{"compound": "TlHoO2", "space_group": "No. 166", "method": "hybrid DFT (HSE06)", "remark": "4f levels left out", "calculated min. direct gap [eV]": 2.31, "calculated energy gap including spin-orbit interaction [eV]": 2.09}
{"compound": "NdZnAsO", "space_group": "No. 166", "lab value": "NdZnAsO (P4/nmm): optical gap = 1.9 eV (roughly, at an unstated temperature, by optical measurement)", "method": "hybrid DFT (HSE06)", "remark": "4f levels left out", "calculated min. direct gap [eV]": 1.76, "calculated energy gap including spin-orbit interaction [eV]": 1.49}
{"compound": "CsNdTeSe", "space_group": "No. 160", "method": "hybrid DFT (HSE06)", "remark": "4f levels left out", "calculated min. direct gap [eV]": 2.75, "calculated energy gap including spin-orbit interaction [eV]": 1.82}
{"compound": "Na2TaNbO4", "space_group": "No. 51", "method": "r2SCAN+rVV10", "calculated min. direct gap [eV]": 1.95}
{"compound": "Zn4Sb2O9", "space_group": "P-3c1", "method": "hybrid DFT (HSE06)", "calculated min. direct gap [eV]": 3.42, "calculated energy gap including spin-orbit interaction [eV]": 3.15, "calculated density [g cm⁻³]": 6.55, "energy relative to the most stable decomposition products [meV per atom]": 50}
{"compound": "KTlTa2Te2O12", "space_group": "Imm2", "method": "hybrid DFT (HSE06)", "calculated min. direct gap [eV]": 4.68, "calculated density [g cm⁻³]": 6.47, "energy relative to the most stable decomposition products [meV per atom]": 0}
{"compound": "SbAsO4", "space_group": "No. 20", "method": "hybrid DFT (HSE06)", "calculated min. direct gap [eV]": 4.56, "calculated density [g cm⁻³]": 4.43}
{"compound": "MgCd2Te3", "space_group": "No. 136", "method": "r2SCAN+rVV10", "calculated min. direct gap [eV]": 1.90}
{"compound": "B4As3P", "space_group": "Pmn21", "method": "hybrid DFT (HSE06)", "calculated min. direct gap [eV]": 1.78, "calculated energy gap including spin-orbit interaction [eV]": 1.63}
{"compound": "BaCaAu4O8", "space_group": "No. 82", "method": "hybrid DFT (HSE06)", "calculated min. direct gap [eV]": 3.27, "calculated energy gap including spin-orbit interaction [eV]": 3.13, "calculated density [g cm⁻³]": 9.16, "energy relative to the most stable decomposition products [meV per atom]": 15}
{"compound": "Zn3Al2S6", "space_group": "No. 5", "method": "hybrid DFT (HSE06)", "calculated min. direct gap [eV]": 3.95}
{"compound": "CaThBr6", "space_group": "Pmma", "method": "hybrid DFT (HSE06)", "calculated min. direct gap [eV]": 3.26}
{"compound": "MoO3", "space_group": "Fdd2", "lab value": "MoO3 (orthorhombic alpha-MoO3, Pnma): smallest direct gap = 3.2 eV (nanostructure, diffuse reflectance spectroscopy)", "method": "hybrid DFT (HSE06)", "calculated min. direct gap [eV]": 4.03}
{"compound": "Cs2Ba2Zn3P4", "space_group": "No. 164", "method": "hybrid DFT (HSE06)", "calculated min. direct gap [eV]": 0.50, "calculated energy gap including spin-orbit interaction [eV]": 0.48}
{"compound": "Sm2BiSbO7", "space_group": "C2221", "method": "hybrid DFT (HSE06)", "remark": "4f levels left out", "calculated min. direct gap [eV]": 3.99}
{"compound": "Cs2LiGaAs2", "space_group": "No. 72", "method": "HSE06+D3", "calculated min. direct gap [eV]": 1.79, "calculated energy gap including spin-orbit interaction [eV]": 1.63, "calculated density [g cm⁻³]": 5.06, "energy relative to the most stable decomposition products [meV per atom]": -55}
{"compound": "LaAlN2", "space_group": "No. 129", "method": "hybrid DFT (HSE06)", "calculated min. direct gap [eV]": 1.44}
{"compound": "GaTeBr", "space_group": "No. 58", "method": "hybrid DFT (HSE06)", "calculated min. direct gap [eV]": 2.92, "calculated energy gap including spin-orbit interaction [eV]": 2.65}
{"compound": "Bi2Mo3O12", "space_group": "No. 32", "lab value": "Bi2Mo3O12 (P21/c): band gap = 2.88 eV", "method": "hybrid DFT (HSE06)", "calculated min. direct gap [eV]": 4.59, "calculated energy gap including spin-orbit interaction [eV]": 3.98}
{"compound": "CuMg4O5", "space_group": "No. 58", "method": "hybrid DFT (HSE06)", "calculated min. direct gap [eV]": 3.67, "calculated density [g cm⁻³]": 4.27, "energy relative to the most stable decomposition products [meV per atom]": 28}
{"compound": "CaPb2O2Br2", "space_group": "C2/m", "method": "hybrid DFT (HSE06)", "calculated min. direct gap [eV]": 3.42}
{"compound": "Bi12In19GaO48", "space_group": "No. 5", "system": "no spin", "method": "r2SCANh", "calculated min. direct gap [eV]": 3.83, "calculated density [g cm⁻³]": 7.86}
{"compound": "BaPd(TeO3)2", "space_group": "No. 12", "method": "r2SCANh", "calculated min. direct gap [eV]": 3.20, "calculated energy gap including spin-orbit interaction [eV]": 2.91, "calculated density [g cm⁻³]": 5.39, "energy relative to the most stable decomposition products [meV per atom]": 48}
{"compound": "RbIn4As3Te2", "space_group": "P-4m2", "method": "hybrid DFT (HSE06)", "calculated min. direct gap [eV]": 0.73, "calculated energy gap including spin-orbit interaction [eV]": 0.62}